MnPtSi (Pnma): calculated and measured properties

Net moment
- calculated, PBE: 1.013 μB/atom
- calculated, r2SCAN: 1.17 μB/atom
- expt.: 1 μB (saturation moment per atom, orthorhombic TiNiSi-type, in a saturating field, 2 K, pulsed-field magnetisation up to 600 kOe)